Simulation summary

optB88-vdW predicts that ordered MoS1.25Se0.75 (No. 156) (under biaxial strain of +1.2% in the (0001) plane) (remark: doubtful: the gap is so narrow that the bands may be inverted) has a m_e* of 0.84 mₑ. LDA gives ZnTiWO6 (No. 8) (+1% uniaxial strain parallel to [100]) (remark: doubtful) a m_e* of 1.51 mₑ. rev-vdW-DF2 predicts that ordered MoSe0.25Te1.75 (No. 6) (under biaxial strain of -1.6% in the (001) plane) (remark: doubtful) has a m_e* of 0.46 mₑ. GGA-PBE predicts that Mg2SSe (P-4m2) (+1.2% biaxial strain in the (001) plane) has a lowest zone-center optical phonon frequency (negative if imaginary) of 105.7 1/cm, an average electronic part of the relative permittivity of 4.349, a polarization-averaged long-wavelength refractive index of 2.085 and a birefringence Δn (n_e − n_o) of -0.002. r2SCAN+D3(BJ) predicts that ZnSc2O4 (No. 227) (under biaxial strain of +2% in the (001) plane) has a theoretical energy band gap of 3.61 eV. LDA gives CuNiSeTe (No. 25) a DOS within ~0.4 eV of E_F of 0.860 states/eV per atom. LDA gives Ta5V3N8 (Fmm2) (remark: doubtful: it includes the strain energy of another functional's geometry) an enthalpy of formation of -1.80 eV atom⁻¹. PET-OMAD-S (machine-learned potential) predicts that Pb3CGe2 (No. 119) has a lowest zone-center optical phonon frequency (negative if imaginary) of 26.13 1/cm. PW91 gives WTi2VO8 (No. 12) (under biaxial strain of +1% in the (010) plane) a DOS within ~0.4 eV of E_F of 0.502 states/eV per atom, a spin polarization near the Fermi level of 45.14 % and a highest spin magnetic moment among all atomic sites of 1.756 Bohr magnetons. SevenNet-0 (machine-learned potential) predicts that Ni3Fe (No. 166) (under biaxial strain of -1% in the (0001) plane) has an average volume per atom of 10.8 Å³/atom. In the lab, unstrained Ni3Fe (Pm-3m) shows a volume of 11.14 Å³/atom (diffraction). GGA-PBEsol predicts that ScYN2 (No. 156) has a D_calc of 4.439 g/cc, an avg. NN distance r_NN of 2.179 Å, a cell length a of 3.835 Å, a lattice parameter c of 4.755 Å and an avg. NN distance at the Y site (4 neighbors) of 2.247 Å. GGA-PBE predicts that spinel cadmium chromium sulfide (antiferromagnetic order between adjacent (001) planes) has a D_calc of 4.201 g/cc and an avg. NN distance r_NN of 2.434 Å. Experiment gives CdCr2S4 (spinel, Fd-3m) a density of 4.259 g/cm³ (theoretical full density). MACE-MPA-0 (machine-learned potential) predicts that GaInAsBi (No. 156) (constrained to the GaInAsSb lattice) (remark: without LO-TO splitting) has a top zone-centre optical mode of 232 1/cm. GGA-PBE gives HfZrCrN3 (No. 156) (constrained to the HfZrTiN3 lattice) a DOS within ~0.2 eV of E_F of 0.336 states/eV per atom, a spin polarization near the Fermi level of -9.70 % and a highest spin magnetic moment among all atomic sites of 2.241 Bohr magnetons. GGA-PBEsol predicts that Ga2TeS (R-3m) has an enthalpy of formation of -0.32 eV atom⁻¹. GGA-PBEsol gives Ti2NbVO8 (No. 47) (under biaxial strain of -2% in the (100) plane) a cell length a of 2.996 Å, a lattice constant b of 6.402 Å, a lattice parameter c of 6.465 Å, a D_calc of 4.923 g/cc, an avg. NN distance r_NN of 1.947 Å and a d_min(O–first shell) of 1.940 Å.